First-principles data

Mg5ZnO6 [Cmmm] by LAK -> calculated largest energy gap near the Fermi level 3.818 eV, calculated energy of the lowest unoccupied state relative to the highest occupied state 3.818 eV
Ba2N (dibarium nitride) [No. 166] by r2SCAN -> N(E) within ~0.2 eV of EF 0.525 states/eV per atom, avg. Fermi velocity vF 3.152 10⁵ m/s
GeNi2Si [No. 4] by PBE -> enthalpy of formation -0.3 eV per atom
alpha-quartz beryllium fluoride(0001) surface [No. 152], 8.8 Å thick film by LDA -> electron affinity 2.6 eV
tungstenite (tungsten disulfide) [No. 194], neutral sulfur-on-tungsten antisite defect, 24-atom supercell by HSE06 -> calculated energy of the lowest unoccupied state relative to the highest occupied state 0.631 eV
GeO3Ti [No. 148] by PBEsol -> direction-averaged optical dielectric constant 6.186
4H-germanium(10-10) surface, 6.9 Å layer with hydrogen surface passivation by HSE06 -> E_vac − E_VBM 4.8 eV
AlGaLi2O4(0 1 0) surface [No. 12], 7.1 Å thick film by r2SCAN (remark: doubtful: it includes the strain energy of another functional's geometry) -> surface formation energy 2.0 J/m²
Al2NbRu4Ti(11-20) surface [No. 166], 6.4 Å thick film by PBEsol -> N(E) within ~0.2 eV of EF 0.668 states/eV per atom
Sn2S3Se, neutral Se-on-S antisite (site 1 of 3) in a sheet, 36-atom cell by r2SCAN -> geometric thickness (center to center of the outermost atoms) 3.263 Å, mean radial displacement of the defect's first coordination shell (positive outward) 0.006 Å, largest host-atom relaxation distance 0.033 Å
hexagonal lanthanum oxide(0001) surface [No. 164], 12.1 Å thick film by r2SCAN -> electron affinity 1.3 eV [experiment: La2O3 (P-3m1): electron affinity 1.9 eV]
GeSn [No. 216], neutral lithium interstitial defect, 32-atom cell, Ge-rich growth conditions by PBE -> formation enthalpy -0.2 eV
orthorhombic barium orthosilicate, tin atom occupying a silicon lattice site, site fraction 1/4 by SevenNet-0 (machine-learned potential) -> substitution energy E_sub 5.3 eV
B3NbV2 [No. 139] by r2SCAN -> N(E) within ~0.4 eV of EF 0.233 states/eV per atom
Al2As5In3(1 0 0) surface [No. 44], 4.2 Å thick film by r2SCAN (remark: doubtful: it includes the strain energy of another functional's geometry) -> surface formation energy 0.5 J/m²
ClO3Rb [No. 160] by PBE+D3 (remark: doubtful: it relaxed to a cell whose proportions differ from the given one's by over 8%) -> volume 18 Å3/atom [experiment: volume 17.51 Å³/atom (diffraction)]
CrMn2Te3 [No. 2], lithium atom occupying a chromium lattice site, site fraction 1/4 by SevenNet-l3i5 (machine-learned potential) -> substitution energy E_sub -1.6 eV
AsNb2P [No. 44], silicon atom occupying an arsenic lattice site, site fraction 1/9 by PBE -> N(E) within ~0.4 eV of EF 0.329 states/eV per atom
AgCs5S2Se [No. 8] by PBEsol -> electron effective mass m* 0.33 m₀
Al6AsP3Sb2(1 0 0) surface [No. 5], 6.1 Å thick film by PBEsol -> electron affinity 4.9 eV
Al3As4Ga [No. 38] by revPBE -> calculated energy band gap 1.2 eV [experiment: Ga0.25Al0.75As (alloy, F-43m): band gap 2.0 eV (300 K, indirect, Schottky barrier photoresponse)]
C40 tantalum disilicide [No. 180] by LDA -> N(E) within ~0.2 eV of EF 0.368 states/eV per atom
Li7O6Ta [No. 146], nickel atom occupying a lithium lattice site (site 3 of 3), 14.3% Ni doping by LDA -> total spin moment ms of the cell 1 μ_B, maximum local spin moment 0.889 μ_B
P2S6Ti [No. 43], neutral sulfur vacancy (site 2 of 3), pure-element reservoirs, 36-atom supercell by PBE (remark: doubtful: it includes the strain energy of another functional's geometry) -> formation enthalpy 1.2 eV